Calculated properties

Within PET-OMat-S (machine-learned potential), BaCuGe2 (R-3m, no. 166) is found to have a modulus of rigidity (Hill average) of 25.78 GPa, a Young's modulus E in the Hill approximation of 65.50 GPa, a c11 of 84.07 GPa, a c12 of 35.32 GPa, a c13 of 27.13 GPa and a c33 of 80.86 GPa. Within PBEsol, ordered Ta0.25Nb0.75CoGe (P-43m, no. 215) is found to have a modulus of rigidity (Hill average) of 106.9 GPa, a Young's modulus E in the Hill approximation of 272.4 GPa, a highest Γ-point phonon frequency of the simulation cell of 313.9 cm^-1, a mixing enthalpy with respect to F-43m NbCoGe and F-43m TaCoGe of -0.308 meV per atom, a νH of 0.274 and a polycrystalline longitudinal sound velocity of 6.136 km s⁻¹. TaHf4VC3 (P3m1, no. 156) was studied in PET-OMat-S (machine-learned potential), where its modulus of rigidity (Hill average) equals 69.77 GPa, its Young's modulus E in the Hill approximation equals 182.4 GPa, its c11 equals 326.8 GPa, its c12 equals 78.00 GPa, its c13 equals 74.51 GPa and its c33 equals 310.1 GPa. Cs2K2OI2 (I4/mmm, no. 139) was studied in SevenNet-l3i5 (machine-learned potential), where its modulus of rigidity (Hill average) equals 3.18 GPa, its Young's modulus E in the Hill approximation equals 8.69 GPa, its c11 equals 22.91 GPa, its c12 equals 12.05 GPa, its c13 equals 4.23 GPa and its c33 equals 15.27 GPa. ZnNiP (I4/mmm, no. 139) was studied in PET-OMat-S (machine-learned potential), where its modulus of rigidity (Hill average) equals 52.89 GPa, its Young's modulus E in the Hill approximation equals 139.0 GPa, its c11 equals 188.5 GPa, its c12 equals 79.66 GPa, its c13 equals 84.89 GPa and its c33 equals 256.2 GPa. InSi2HS (P3m1, no. 156) was studied in rev-vdW-DF2, where its modulus of rigidity (Hill average) equals 21.85 GPa, its Young's modulus E in the Hill approximation equals 52.81 GPa, its c11 equals 110.5 GPa, its c12 equals 29.15 GPa and its c13 equals 11.81 GPa. KSc2FeO6 (R-3) was studied in CHGNet 0.3.0+D3(BJ) (machine-learned potential), where its modulus of rigidity (Hill average) equals 42.95 GPa, its Young's modulus E in the Hill approximation equals 111.0 GPa, its c11 equals 177.9 GPa, its c12 equals 66.34 GPa, its c13 equals 39.56 GPa and its c33 equals 158.6 GPa. CuAg (P-6m2, no. 187) was studied in PET-OMAD-S (machine-learned potential), where its modulus of rigidity (Hill average) equals 42.24 GPa, its Young's modulus E in the Hill approximation equals 114.5 GPa, its c11 equals 189.0 GPa, its c12 equals 116.8 GPa, its c13 equals 89.13 GPa and its c33 equals 215.2 GPa. ordered Hg0.25Zn0.75S0.75Te0.25 (P3m1, no. 156) was studied in PET-MAD-S 1.6 (machine-learned potential), where its modulus of rigidity (Hill average) equals 23.50 GPa, its Young's modulus E in the Hill approximation equals 62.45 GPa, its c11 equals 90.01 GPa, its c12 equals 45.57 GPa, its c13 equals 39.98 GPa and its c33 equals 117.6 GPa. Within PET-OMat-S (machine-learned potential), CaAg3Zn2 (P6/mmm, no. 191) is found to have a modulus of rigidity (Hill average) of 26.08 GPa, a Young's modulus E in the Hill approximation of 68.81 GPa, a c11 of 93.07 GPa, a c12 of 42.03 GPa, a c13 of 47.04 GPa and a c33 of 116.3 GPa. Within PET-OMat-S (machine-learned potential), LaCd5 (P6/mmm, no. 191) is found to have a modulus of rigidity (Hill average) of 22.48 GPa, a Young's modulus E in the Hill approximation of 59.26 GPa, a c11 of 82.87 GPa, a c12 of 44.47 GPa, a c13 of 36.72 GPa and a c33 of 86.15 GPa. Within r2SCAN, CaMgTl2Br3Cl3 (P1, no. 1) (remark: doubtful) is found to have a modulus of rigidity (Hill average) of 12.47 GPa, a Young's modulus E in the Hill approximation of 32.89 GPa, a highest Γ-point phonon frequency of the simulation cell of 286.1 cm^-1, a mixing enthalpy with respect to R-3 CaMgTl2Cl6 and R-3 CaMgTl2Br6 of -4.919 meV per atom, a νH of 0.319 and a polycrystalline longitudinal sound velocity of 3.162 km s⁻¹. magnesium selenate (I-4, no. 82) was studied in PBEsol, where its modulus of rigidity (Hill average) equals 6.50 GPa, its Young's modulus E in the Hill approximation equals 16.55 GPa, its energy difference ΔE with respect to the Cmcm phase equals 59.45 meV per atom, its νH equals 0.273 and its polycrystalline longitudinal sound velocity equals 2.898 km s⁻¹. Ba6Cu2AuBi3 (Immm, no. 71) was studied in PET-MAD-S 1.6 (machine-learned potential), where its modulus of rigidity (Hill average) equals 13.07 GPa, its Young's modulus E in the Hill approximation equals 33.88 GPa, its νH equals 0.296, its polycrystalline longitudinal sound velocity equals 2.591 km s⁻¹, its aggregate shear-wave velocity VS equals 1.395 km s⁻¹ and its Debye temperature derived from elastic moduli equals 139.7 K. Within r2SCAN, AuScO2 (R-3m, no. 166) is found to have a modulus of rigidity (Hill average) of 44.34 GPa, a Young's modulus E in the Hill approximation of 121.1 GPa, a highest Γ-point phonon frequency of the simulation cell of 667.3 cm^-1, a νH of 0.365, a polycrystalline longitudinal sound velocity of 5.037 km s⁻¹ and an aggregate shear-wave velocity VS of 2.320 km s⁻¹. Within MACE-MPA-0 (machine-learned potential), Mg3Zn3S2Se2Te2 (P1, no. 1) is found to have a modulus of rigidity (Hill average) of 19.45 GPa, a Young's modulus E in the Hill approximation of 51.34 GPa, a highest Γ-point phonon frequency of the simulation cell of 320.1 cm^-1, a mixing enthalpy with respect to Cm Zn3SSeTe and Cm Mg3SSeTe of 26.78 meV per atom, a νH of 0.320 and a polycrystalline longitudinal sound velocity of 4.305 km s⁻¹. TiNi5 (Cmmm, no. 65) was studied in MEAM (force field), where its modulus of rigidity (Hill average) equals 92.09 GPa, its Young's modulus E in the Hill approximation equals 232.7 GPa, its νH equals 0.264, its polycrystalline longitudinal sound velocity equals 5.947 km s⁻¹, its aggregate shear-wave velocity VS equals 3.370 km s⁻¹ and its Debye temperature derived from elastic moduli equals 492.1 K. strontium carbonate (R3m, no. 160) was studied in MACE-MPA-0 (machine-learned potential), where its modulus of rigidity (Hill average) equals 26.03 GPa, its Young's modulus E in the Hill approximation equals 66.97 GPa, its c11 equals 130.7 GPa, its c12 equals 50.73 GPa, its c13 equals 29.68 GPa and its c33 equals 50.72 GPa. As measured, SrCO3 (Pnma) has a shear modulus of 31 GPa (Brillouin scattering). Cu2Sc2S3Te (C2) was studied in PET-OMat-S (machine-learned potential), where its modulus of rigidity (Hill average) equals 30.85 GPa, its Young's modulus E in the Hill approximation equals 80.49 GPa, its highest Γ-point phonon frequency of the simulation cell equals 357.9 cm^-1, its νH equals 0.305, its polycrystalline longitudinal sound velocity equals 4.885 km s⁻¹ and its aggregate shear-wave velocity VS equals 2.589 km s⁻¹. Within PBEsol, Sb2O2Se (I4/mmm) is found to have a modulus of rigidity (Hill average) of 21.35 GPa, a Young's modulus E in the Hill approximation of 59.59 GPa, a c11 of 178.1 GPa, a c12 of 94.51 GPa, a c13 of 49.47 GPa and a c33 of 133.6 GPa. MoNb4N5 (P-6m2, no. 187) was studied in PET-MAD-S 1.6 (machine-learned potential), where its modulus of rigidity (Hill average) equals 175.2 GPa, its Young's modulus E in the Hill approximation equals 427.7 GPa, its c11 equals 468.1 GPa, its c12 equals 151.2 GPa, its c13 equals 112.1 GPa and its c33 equals 614.7 GPa. Within PBEsol, ordered CdS0.75Se0.125Te0.125 (R3m, no. 160) is found to have a modulus of rigidity (Hill average) of 16.17 GPa, a Young's modulus E in the Hill approximation of 44.28 GPa, a c11 of 83.12 GPa, a c12 of 45.50 GPa, a c13 of 40.13 GPa and a c33 of 90.07 GPa. Ba3InO4F (I4/mcm) was studied in SevenNet-l3i5 (machine-learned potential), where its modulus of rigidity (Hill average) equals 23.33 GPa, its Young's modulus E in the Hill approximation equals 62.77 GPa, its c11 equals 94.18 GPa, its c12 equals 50.60 GPa, its c13 equals 47.58 GPa and its c33 equals 134.3 GPa. Hg6S5Te (P3m1, no. 156) was studied in PET-OMat-S (machine-learned potential), where its modulus of rigidity (Hill average) equals 14.84 GPa, its Young's modulus E in the Hill approximation equals 40.10 GPa, its c11 equals 63.75 GPa, its c12 equals 36.11 GPa, its c13 equals 31.81 GPa and its c33 equals 77.95 GPa.